Computed values

formula; space group; functional; calculated E_gap [eV]; experiment
trigonal yttrium oxyfluoride; -; r²SCAN; 5.5; band gap 7.2 eV (powder)
Bi₃Sn₂Cd₂P; C2, monoclinic; r²SCAN+rVV10; 0.0; -
beta-Li3TaO4; C2/c; r²SCAN; 5.2; smallest direct gap 4.85 eV (diffuse reflectance)
MgZn2BeO4; Pmn21; HSE06; 4.1; -
ordered Hg₀.₅Cd₀.₅Te; R3m, rhombohedral; HSEsol; 0.5; -
Ba₂O₂F₂; C2/m, monoclinic; HSE06; 5.0; -
tetradymite-type Bi2Te2Se; R-3m; HSE06; 0.7; band gap 0.3 eV (n-type)
CaSc₂O₄ (calcium scandate); Pmmn, orthorhombic; HSE06; 5.3; -
Ni₆ScGe₄; R3̄m, rhombohedral; r²SCAN; 0.0; -
Zr2TiO6; P42/mnm; HSE06; 4.2; -
Cu₂CaO₄; I4₁/a, tetragonal; DD-r²SCANH with spin-orbit coupling; 2.1; -
SrO3; Aea2; r²SCANh; 4.0; -